## ordered MgCl1.5Br0.5(11-20) surface (space group P-6m2), thickness t = 8.6 Å
GGA-PBEsol results
electron affinity: 3.5 eV

## BIn2Sb3(100) surface (space group Imm2), thickness t = 8.4 Å
GGA-PBEsol results
electron affinity: 4.3 eV

## CIn2Te(11-20) surface (space group R3m), thickness t = 7.9 Å
WC results
electron affinity: 4.1 eV

## 3R-MoTe2 (space group R3m), sheet, 2 layers
r²SCAN results
remark: doubtful
electron affinity: 3.8 eV
experiment: MoTe2 (P63/mmc): electron affinity 4.14 eV (film, 5.6 nm, UPS valence edge combined with the Tauc gap)

## BaCdFSb(100) surface (space group P4/nmm), thickness t = 9.3 Å
HSE06@PBE results
electron affinity: 2.2 eV

## KTlCl2 (space group P-3m1), (10-10) surface, 15.0 Å film
GGA-PBEsol results
electron affinity: 2.5 eV

## Al3AsP2(11-20) surface (space group P3m1), thickness t = 3.9 Å
LDA results
electron affinity: 4.0 eV

## CdHgTe2 (space group R3m), (11-20) surface, 4.6 Å film
HSE results
electron affinity: 3.3 eV